LiI (P63mc) | WC | calculated bandgap energy: 4.30 eV [lab value: LiI (P63mc): optical gap 6.12 eV (film, exciton spectrum)]
monoclinic Mo3PtS2Se2Te4 (Cm) | hybrid DFT (HSE06) | calculated bandgap energy: 0.00 eV
hexagonal Au2Cu (P-62m), (10-10)-oriented surface, slab thickness = 13.0 Å | DFT (r2SCAN) | calculated bandgap energy: 0.00 eV
tetragonal BiScTe (P4/nmm) | hybrid DFT (HSE06) | calculated bandgap energy: 0.00 eV